{"formula": "NaCl-type strontia", "case": "-3% (001) biaxial strain", "xc": "rigid-ion Morse (force field)", "volume [A^3/atom]": 16.2, "measured": "unstrained SrO (Fm-3m): volume 17.18 Å³/atom (diffraction)"}
{"formula": "face-centered cubic rhenium", "xc": "r²SCAN", "volume [A^3/atom]": 14.7, "measured": "Re (P63/mmc): volume 14.71 Å³/atom (diffraction)"}
{"formula": "ordered Sn0.5Ge0.5S0.5Se0.5", "sg": "R3m", "case": "+3% (0001) biaxial strain", "xc": "rSCAN", "volume [A^3/atom]": 24.9}
{"formula": "GaBNP", "sg": "P3m1", "case": "-1.5% (0001) biaxial strain", "xc": "CHGNet 0.3.0 (machine-learned potential)", "volume [A^3/atom]": 12.1}
{"formula": "AlB2-type niobium diboride", "case": "at 2 GPa", "xc": "LAK", "volume [A^3/atom]": 9.3}
{"formula": "Ti2AlN MAX phase", "case": "-3% (0001) biaxial strain", "xc": "PET-MAD-S 1.6 (machine-learned potential)", "volume [A^3/atom]": 12.6}
{"formula": "YGa2", "sg": "P6/mmm", "xc": "LDA", "volume [A^3/atom]": 19.6, "measured": "volume 21.05 Å³/atom (diffraction)"}
{"formula": "B2 IrAl", "sg": "Pm-3m", "case": "-1% (001) biaxial strain", "xc": "optB86b-vdW", "volume [A^3/atom]": 13.5}